{"formula": "Fe3Ir3Co8", "sg": "#65", "case": "under uniaxial strain of -1.5% in the [010] direction", "xc": "r2SCAN", "remark": "doubtful", "atomic volume [Å3/atom]": 11.9}
{"formula": "C10F4N4S4", "sg": "P21/c", "xc": "HSE06+D3(BJ)", "calculated band-gap energy [eV]": 2.12}
{"formula": "WPt5", "sg": "#123", "case": "under an applied pressure of 4 GPa", "xc": "OFR2", "electronic DOS in a window of about ±0.2 eV centered on the Fermi energy [states/eV per atom]": 1.164}
{"formula": "MnAs2O6", "sg": "P-31m", "case": "spins parallel", "xc": "r2SCAN", "atomic volume [Å3/atom]": 10.6}
{"formula": "IrCu11", "sg": "#189", "case": "(11-20) plane strained biaxially by -1.5%", "xc": "r2SCAN", "atomic volume [Å3/atom]": 11.7}
{"formula": "AlB2-type chromium diboride", "xc": "MACE-MPA-0 (machine-learned potential)", "elastic modulus C44 [GPa]": 125.1, "ν_H": 0.219, "longitudinal wave velocity of the polycrystalline aggregate [km/s]": 9.407, "S-wave velocity of the polycrystalline material [km/s]": 5.645, "θ_D from elastic constants [K]": 948.9, "measured": "C44 = 143.1 GPa (single crystal, 300 K, rectangular parallelepiped resonance), Poisson's ratio = 0.206 (single crystal, 300 K, rectangular parallelepiped resonance), Debye temperature = 726 K"}
{"formula": "Hf5Ga2Si3", "sg": "#166", "xc": "r2SCAN", "atomic volume [Å3/atom]": 19.7}
{"formula": "Sr3Rh7Cu2", "sg": "R-3m", "xc": "PET-OMat-S (machine-learned potential)", "heat of formation [eV per atom]": -0.17}
{"formula": "Zr4RuSi4", "sg": "C2/m", "xc": "r2SCAN", "distance from ruthenium to the closest atom in its first coordination shell [Å]": 2.388, "distance from Ru to its farthest first-shell neighbor [Å]": 2.388}
{"formula": "Fe3Cd", "sg": "#223", "xc": "r2SCAN", "heat of formation [eV per atom]": 0.36}
{"formula": "ZrWNbC3", "sg": "#156", "xc": "r2SCAN", "heat of formation [eV per atom]": -0.56}
{"formula": "Cu2HgSiO4", "sg": "#31", "xc": "SevenNet-l3i5 (machine-learned potential)", "lowest Γ-point phonon frequency excluding acoustic modes (imaginary reported as negative) [cm-1]": 17.07}
{"formula": "RuInO4", "sg": "#14", "xc": "mBEEF", "magnetization M [Bohr magnetons per atom]": 0.47}
{"formula": "In7GaSb8", "sg": "#115", "case": "under uniaxial strain of -1.6% in the [110] direction", "xc": "r2SCAN", "E(ε) − E(0) [meV/atom]": 1.007, "uniaxial stress (tension positive) [GPa]": -0.608}
{"formula": "LaSiBi2", "sg": "P4/mmm", "case": "on the lattice of LaGeBi2", "xc": "HSE06", "calculated band-gap energy [eV]": 0.00}
{"formula": "Mo3Cr2", "sg": "#123", "case": "under uniaxial strain of +2.4% in the [001] direction", "xc": "MN12-SX", "electronic DOS in a window of about ±0.2 eV centered on the Fermi energy [states/eV per atom]": 0.242}
{"formula": "Ba4N2HCl", "sg": "R-3m", "xc": "MGGAC", "calculated minimum direct band gap [eV]": 1.490}
{"formula": "TiMoCo6", "sg": "#187", "case": "(0001) plane strained biaxially by -3%", "xc": "r2SCAN", "atomic volume [Å3/atom]": 10.7}
{"formula": "L10 AuCu", "sg": "#123", "case": "+1.6% strain along [110], no Poisson relaxation", "xc": "HSEsol", "electronic DOS in a window of about ±0.2 eV centered on the Fermi energy [states/eV per atom]": 0.246}
{"formula": "Sn3SeTe2", "sg": "P-3m1", "case": "-0.5% uniaxial strain along [0001]", "xc": "r2SCAN", "E(ε) − E(0) [meV/atom]": 0.115, "uniaxial stress (tension positive) [GPa]": -0.228}
{"formula": "TiNiCu4Al2", "sg": "#47", "case": "(010) plane strained biaxially by +1%", "xc": "SevenNet-0 (machine-learned potential)", "remark": "doubtful: it relaxed to a cell whose proportions differ from the given one's by over 8%", "atomic volume [Å3/atom]": 13.0}
{"formula": "SrRuCuZn", "sg": "#160", "xc": "PBEsol", "electronic DOS in a window of about ±0.2 eV centered on the Fermi energy [states/eV per atom]": 0.536, "Hill shear modulus [GPa]": 30.25, "Young's modulus E in the Hill approximation [GPa]": 79.15, "elastic modulus C11 [GPa]": 176.6, "elastic modulus C12 [GPa]": 74.49, "elastic modulus C13 [GPa]": 15.03}
{"formula": "rhombohedral tungsten disulphide", "xc": "GLLB-SC", "calculated minimum direct band gap [eV]": 2.370, "measured": "smallest direct gap = 2.06 eV (3R, 77 K, A exciton transition energy, exciton binding not added)"}
{"formula": "HgCd3Se2Te2", "sg": "#160", "case": "(10-10) plane strained biaxially by -2%", "xc": "HSE06", "atomic volume [Å3/atom]": 31.5}
{"formula": "MoNb2C", "sg": "#63", "case": "with the lattice vectors of MoCr2C", "xc": "r2SCAN", "nearest-neighbor distance averaged over all atoms [Å]": 2.171, "average nearest-neighbor distance at the 2-coordinate Nb site [Å]": 2.157}
{"formula": "IrAu7", "sg": "#225", "xc": "MACE-MPA-0 (machine-learned potential)", "incompressibility [GPa]": 156}
{"formula": "Rh7Zn", "sg": "#225", "xc": "GFN1-xTB (tight binding)", "atomic volume [Å3/atom]": 14.1}
{"formula": "MgIrRuCoC", "sg": "#47", "xc": "RPA@r2SCAN", "heat of formation [eV per atom]": 0.00}
{"formula": "K4Zn4As2BiSb", "sg": "I4mm", "xc": "r2SCAN+SOC", "heat of formation [eV per atom]": -0.46}
{"formula": "barium nickel trioxide", "sg": "#186", "case": "(0001) plane strained biaxially by +2.25%, remaining dimensions unchanged", "xc": "PBEsol", "remark": "doubtful", "E(ε) − E(0) [meV/atom]": 7.967}
{"formula": "NaBaLaBr6", "sg": "#143", "case": "(0001) plane strained biaxially by +1%, remaining dimensions unchanged", "xc": "M08-HX", "calculated minimum direct band gap [eV]": 7.097}
{"formula": "Al9Tl3N2", "sg": "#164", "xc": "r2SCAN+D3(BJ)", "electronic DOS in a window of about ±0.4 eV centered on the Fermi energy [states/eV per atom]": 0.326}